- Mn3FeIr6 in #51: DFT-r2SCAN density 16.66 g/cc, energy above the lowest-energy combination of other phases 64 meV atom⁻¹, cohesive energy 5.98 eV atom⁻¹, total DOS at the Fermi energy 0.82 per eV per atom
- NaGaTe2 in #122: HSEsol theoretical bandgap energy 2.34 eV
- YInZrO5 in Cc: DFT-r2SCAN V/N 13.3 A^3/atom
- PbAuF3 in #139: DFT-HSE06 ΔE_f -1.69 eV atom⁻¹
- Zr2PdAu3Zn2 in #115: DFT-PBE ΔE_f -0.52 eV atom⁻¹
- SnVO(PO4) in #2: DFT-r2SCAN V/N 12.6 A^3/atom
- sodium thallide in #63: DFT-r2SCAN net magnetization 0.00 Bohr magnetons per atom
- SrTiN2 in #129: GW (G0W0 from r2SCAN) theoretical bandgap energy 2.06 eV; vs measured: band gap 1.63 eV (polycrystal, optical absorption edge)
- Hg3CrSe2F6 in P-3m1: r2SCAN+U+rVV10 (remark: the magnetic order is undecided) net magnetization 0.17 Bohr magnetons per atom
- BiInTe3 in #160: r2SCAN+rVV10 net magnetization 0.00 Bohr magnetons per atom
- hexagonal LaBr3 in P63/m: DFT-HSE06 theoretical bandgap energy 4.65 eV; vs measured: optical gap 5.4 eV (10 K, synchrotron luminescence excitation spectra)
- CsKO in F-43m: r2SCAN+rVV10 net magnetization 0.00 Bohr magnetons per atom